revTPSS gives D022 niobium trialuminide (I4/mmm) a lattice constant a of 3.829 Å and a lattice constant c of 8.574 Å. As measured, NbAl3 (I4/mmm) has a = 3.841, c = 8.641 Å.
DFT (PBE) predicts that monoclinic Ag2In2GeSe6 (Cc) has a volume of 28 Å³ per atom. In experiments on it, the volume is 25.76 Å³/atom (diffraction).
PBE0 gives monoclinic K2SiO3 (potassium metasilicate) (P2_1/c) (remark: it relaxed far from the starting structure) a volume of 17 Å³ per atom. As measured, it has a volume of 16.80 Å³/atom (diffraction).
BLYP gives corundum-type vanadium sesquioxide (R-3c) (remark: in its own antiferromagnetic order) a magnetic moment of 0.0 μB per atom.
vdW-DF2 gives orthorhombic PbBi2S4 (Pnma) (remark: it relaxed far from the starting structure) a lattice constant a of 12.701 Å, a lattice constant b of 4.186 Å and a lattice constant c of 15.278 Å. Experimentally, PbBi2S4 (Pnma) has a = 11.742, b = 4.081, c = 14.522 Å (diffraction, on the paper's own axes).
TASK predicts that orthorhombic BiPS4 (bismuth thiophosphate) (Ibca) (structure from r2SCAN with the rVV10 vdW correction) has a calculated least direct gap of 2.31 eV.
PBE0 predicts that matlockite-type lead fluorobromide has a calculated band gap of 4.2 eV.
revTPSS gives orthorhombic K2CuNbS4 (Fddd) a lattice constant a of 5.513 Å, a lattice constant b of 13.273 Å and a lattice constant c of 23.467 Å. When K2CuNbS4 (Fddd) is measured, a = 5.585, b = 13.132, c = 23.126 Å (diffraction, on the paper's own axes).
BEEF-vdW predicts that face-centered cubic palladium has an elastic constant C33 of 180 GPa, an elastic constant C44 of 67.5 GPa and an elastic constant C66 of 67.5 GPa. Measurements on it find a C44 of 72 GPa (single crystal).
r²SCANh predicts that orthorhombic CdSb (cadmium antimonide) (Pbca) (structure from r2SCAN with the rVV10 vdW correction) has a calculated least direct gap of 0.95 eV.
PET-OMATPES (a learned potential that was trained on r²SCAN), at its own relaxed structure and not DFT's predicts that B2 RuGa has a volume of 14 Å³ per atom. In experiments on it, the volume is 13.64 Å³/atom (diffraction).
HLE17 predicts that monoclinic In6S7 (hexaindium heptasulfide) (P2_1/m) (r2SCAN-optimized structure) has a calculated band gap of 0.8 eV. Experimentally, it has a band gap of 0.64 eV (single crystal, electrical conductivity and Hall coefficient against temperature).
r²SCAN+D3 predicts that monoclinic BaTe4O9 (C2/c) has a volume of 17 Å³ per atom. As measured, BaTe4O9 (C2/c) has a volume of 16.88 Å³/atom (293 K, diffraction).
an optimally tuned hybrid with spin-orbit coupling gives orthorhombic zinc silicon nitride (Pna2_1) (r2SCAN-optimized structure) a calculated least direct gap of 5.75 eV.
HSE06 with spin-orbit coupling gives monoclinic KSb (P2_1/c) (structure from r2SCAN with the rVV10 vdW correction) a calculated least direct gap of 1.20 eV. When KSb (P21/c) is measured, the band gap is 0.9 eV.
CAM-B3LYP predicts that NaInO2 (R-3m) (on the r2SCAN structure) has a calculated band gap of 6.6 eV. Measurements on it find a band gap of 3.9 eV (rhombohedral delafossite, powder, diffuse reflectance spectroscopy).
DFT-LDA gives IrSb3 (Im-3) a longitudinal speed of sound of 4.64 km/s, a transverse speed of sound of 2.66 km/s and a Debye temperature of 302 K. Experiment gives it a longitudinal speed of sound of 4675 m/s (skutterudite, 298 K, ultrasonic), a transverse speed of sound of 2717 m/s, or 2.717 km/s (skutterudite, 298 K, ultrasonic) and a Debye temperature of 303 K (skutterudite).
B3LYP predicts that rock-salt NaF (Fm-3m) has a calculated band gap of 8.7 eV. As measured, it has a band gap of 11.5 eV.
revPBE+D3 gives orthorhombic BaV2O6·H2O (P2_12_12_1) a formation energy of -2.1 eV per atom.
PBE+D3 gives tetragonal BaLa2ZnO5 (I4/mcm) a lattice constant a of 6.881 Å and a lattice constant c of 11.600 Å. In the lab, it shows a = 6.91, c = 11.598 Å (tetragonal, x-ray powder Rietveld refinement).
BEEF-vdW gives orthorhombic BaFe2Se3 (Pnma) a formation energy of -0.9 eV per atom.
RPBE predicts that Cs2In2(Te4O10)(TeO3)2 (P-1) has a volume of 21 Å³ per atom. Measurements on it find a volume of 17.95 Å³/atom (298 K, diffraction).
optB86b-vdW gives monoclinic perovskite bismuth manganite (C2/c) a lattice constant a of 9.555 Å, a lattice constant b of 5.526 Å, a lattice constant c of 9.685 Å and a cell angle β of 108.65 degrees. Experiment gives it a = 9.552, b = 5.627, c = 9.878 Å (single crystal, 300 K, single-crystal X-ray diffraction, on the paper's own axes).
HSEsol gives titanium tin carbide MAX phase an elastic constant C33 of 303 GPa, an elastic constant C44 of 111 GPa and an elastic constant C66 of 104 GPa.